Crystal	Symmetry	Case	experiment	Theory	Atomic volume [Å³/atom]
CrP (chromium phosphide)	I4/mmm, no. 139	-	CrP (Pnma): volume = 12.47 Å³/atom (diffraction)	LDA	12.9
ordered CsCl0.6Br0.4	Cmmm, no. 65	-	-	vdW-DF-cx	35.5
ordered Ga0.25Al0.75N	Pm, no. 6	-	-	PET-OMAD-S (machine-learned potential)	10.7
antiperovskite ZnCNi3	-	-	-	MACE-MPA-0 (machine-learned potential)	10.6
Ag2NiO4	I4_1/a, no. 88	-	-	PET-OMAD-S (machine-learned potential)	11.4
Ni2RuCoZr2Si4	C222, no. 21	-	-	r2SCAN	14.0
TaScB2	Pmn2_1, no. 31	uniaxial [010] strain of -1.5%	-	PET-MAD-S 1.6 (machine-learned potential)	11.8
HfSi5Ge6	Cm	-	-	r2SCAN	21.1
Sn2Ni2Cu3Ag	R3m, no. 160	-	-	MS2	14.0
PdPbS2	Imma, no. 74	at p = 8 GPa	-	PBEsol	18.6
Mn3P2O10	P2_1/c, no. 14	-	-	PBE+U	11.8
SnC (tin carbide)	P6_3mc, no. 186	-	-	LDA	15.6